DFT results

trigonal NbWSiC₃ (P3m1, No. 156), biaxially strained by +0.8% in the (101̄0) plane by LDA => density of electronic states g(E) within roughly 0.2 eV on either side of the Fermi level 0.458 states/eV per atom, energy relative to the unstrained structure 2.282 meV per atom, direction-averaged in-plane stress σ_ip (positive for tension) 3.610 GPa
tetragonal AgLaSn (I4/mmm, No. 139) by AM05 (remark: doubtful: the average over energy may be far from the value at the Fermi level itself, and can even change the other way) => density of electronic states g(E) within roughly 0.2 eV on either side of the Fermi level 1.048 states/eV per atom
hexagonal CuScSn (P6₃mc, No. 186) by r2SCAN-L => density of electronic states g(E) within roughly 0.2 eV on either side of the Fermi level 0.186 states/eV per atom
A15 V₃Sb by rSCAN => density of electronic states g(E) within roughly 0.2 eV on either side of the Fermi level 0.538 states/eV per atom
orthorhombic Mo₃B₄ (Immm, No. 71) by vdW-DF => density of electronic states g(E) within roughly 0.2 eV on either side of the Fermi level 0.470 states/eV per atom
orthorhombic Sr₂CaAu (Amm2, No. 38) by PBEsol => density of electronic states g(E) within roughly 0.2 eV on either side of the Fermi level 0.706 states/eV per atom, mean magnitude of the group velocity on the Fermi surface 3.435 10⁵ m/s, G_Hill 11.52 GPa, E_Hill 29.44 GPa, isotropically averaged Drude plasma energy 2.742 eV, product of resistivity and electron mean free path, averaged over directions 28.63 10⁻¹⁶ Ω m²
YNi4Al (Cmmm) by r2SCAN => density of electronic states g(E) within roughly 0.2 eV on either side of the Fermi level 0.537 states/eV per atom
LaRh2Li4 (I4/mmm) by HSE06 => density of electronic states g(E) within roughly 0.2 eV on either side of the Fermi level 0.463 states/eV per atom
Ru3Al5 (Amm2) by r2SCAN+SOC => density of electronic states g(E) within roughly 0.2 eV on either side of the Fermi level 0.674 states/eV per atom
orthorhombic MoGe (Cmcm, No. 63), with the lattice vectors of MoSi by revTPSS => density of electronic states g(E) within roughly 0.2 eV on either side of the Fermi level 0.573 states/eV per atom, mean magnitude of the group velocity on the Fermi surface 3.431 10⁵ m/s
hexagonal MoAlB₄ (P6/mmm, No. 191) by HSE06 => density of electronic states g(E) within roughly 0.2 eV on either side of the Fermi level 0.289 states/eV per atom
cubic TaMn (Pm3̄m, No. 221) by LDA => density of electronic states g(E) within roughly 0.2 eV on either side of the Fermi level 0.272 states/eV per atom, mean magnitude of the group velocity on the Fermi surface 6.773 10⁵ m/s
tetragonal Ir₃Ga₂Al (P4/mmm, No. 123) by LDA => density of electronic states g(E) within roughly 0.2 eV on either side of the Fermi level 0.355 states/eV per atom
orthorhombic PdGe₂ (Pnnm, No. 58) by r2SCAN+rVV10 => density of electronic states g(E) within roughly 0.2 eV on either side of the Fermi level 0.328 states/eV per atom
YPd5Ga (P4/mmm), on the lattice of YPd5Si by r2SCAN => density of electronic states g(E) within roughly 0.2 eV on either side of the Fermi level 0.321 states/eV per atom
hexagonal Cs₃AgTe (P6₃/m, No. 176) by revTPSS (remark: doubtful) => density of electronic states g(E) within roughly 0.2 eV on either side of the Fermi level 0.366 states/eV per atom
hexagonal ZnSn (P6̄m2, No. 187) by PBEsol => density of electronic states g(E) within roughly 0.2 eV on either side of the Fermi level 0.418 states/eV per atom, mean magnitude of the group velocity on the Fermi surface 13.71 10⁵ m/s, isotropically averaged Drude plasma energy 10.37 eV, ħω_p,ab 10.46 eV, c-axis Drude plasma frequency 10.18 eV, product of resistivity and electron mean free path, averaged over directions 6.824 10⁻¹⁶ Ω m²
WC-type zirconium monosulfide (P6̄m2, No. 187), +2% (101̄0) biaxial strain, out-of-plane dimension fixed by PBEsol => density of electronic states g(E) within roughly 0.2 eV on either side of the Fermi level 0.111 states/eV per atom, energy relative to the unstrained structure 15.31 meV per atom, direction-averaged in-plane stress σ_ip (positive for tension) 6.829 GPa
tetragonal Hf₂PdAu₃ (P4mm, No. 99) by MS-B86bl => density of electronic states g(E) within roughly 0.2 eV on either side of the Fermi level 0.252 states/eV per atom
Nb2TiMo (Fm-3m), on the lattice of Nb2WMo by MS0 => density of electronic states g(E) within roughly 0.2 eV on either side of the Fermi level 1.423 states/eV per atom, mean magnitude of the group velocity on the Fermi surface 4.567 10⁵ m/s
Ti2HfC (P63/mmc) by OFR2 => density of electronic states g(E) within roughly 0.2 eV on either side of the Fermi level 0.639 states/eV per atom
tetragonal HfV₂Ga₄ (I4/mmm, No. 139) by PBEsol => density of electronic states g(E) within roughly 0.2 eV on either side of the Fermi level 0.356 states/eV per atom
orthorhombic Hf₂TiN (Immm, No. 71) by MN15-L => density of electronic states g(E) within roughly 0.2 eV on either side of the Fermi level 0.465 states/eV per atom, mean magnitude of the group velocity on the Fermi surface 3.987 10⁵ m/s
GeSiC (Imm2), -1.5% uniaxial strain along [100] by r2SCAN => density of electronic states g(E) within roughly 0.2 eV on either side of the Fermi level 0.070 states/eV per atom, energy relative to the unstrained structure 2.729 meV per atom, uniaxial tensile stress (negative in compression) -3.834 GPa
tetragonal LaTiZnGe₂ (I4̄m2, No. 119) by HSE06 => density of electronic states g(E) within roughly 0.2 eV on either side of the Fermi level 0.238 states/eV per atom, DOS spin polarization near E_F 39.20 %, maximum local spin moment 0.571 μ_B
tetragonal CrAu₂Pd (P4/mmm, No. 123) by HSE06 => density of electronic states g(E) within roughly 0.2 eV on either side of the Fermi level 0.308 states/eV per atom, DOS spin polarization near E_F 52.27 %, G_Hill 48.40 GPa, E_Hill 129.7 GPa, elastic stiffness c11 174.9 GPa, elastic stiffness c12 103.1 GPa
cubic Ra₂LaMoO₆ (Fm3̄m, No. 225) by r2SCAN => density of electronic states g(E) within roughly 0.2 eV on either side of the Fermi level 0.412 states/eV per atom, G_Hill 58.09 GPa, E_Hill 152.3 GPa, elastic stiffness c11 255.3 GPa, elastic stiffness c12 73.78 GPa, elastic stiffness c44 42.74 GPa
Heusler MnPd₂In, at 2.5 GPa by rVV10+SOC => density of electronic states g(E) within roughly 0.2 eV on either side of the Fermi level 0.493 states/eV per atom, maximum local spin moment 3.785 μ_B, maximum absolute m_orb over all atomic sites 0.015 μ_B [observed: MnPd2In (Fm-3m) at ambient pressure: ordered moment = 4.3 μB (for Mn, by neutron diffraction)]
cubic MgNi₃S₄ (P4̄3m, No. 215) by HSE06 => density of electronic states g(E) within roughly 0.2 eV on either side of the Fermi level 0.535 states/eV per atom
rhombohedral Na₂NiO₂ (R3̄m, No. 166), with the lattice vectors of Ag₂NiO₂ by r2SCAN => density of electronic states g(E) within roughly 0.2 eV on either side of the Fermi level 0.406 states/eV per atom, DOS spin polarization near E_F 79.83 %, maximum local spin moment 1.203 μ_B
trigonal CoNiW₂As₄ (P3̄m1, No. 164) by PBEsol => density of electronic states g(E) within roughly 0.2 eV on either side of the Fermi level 0.366 states/eV per atom, G_Hill 102.8 GPa, E_Hill 261.8 GPa, elastic stiffness c11 285.7 GPa, elastic stiffness c12 129.1 GPa, elastic stiffness c13 144.4 GPa
TiV3 (P4/mmm) by r2SCAN => density of electronic states g(E) within roughly 0.2 eV on either side of the Fermi level 1.908 states/eV per atom, mean magnitude of the group velocity on the Fermi surface 3.148 10⁵ m/s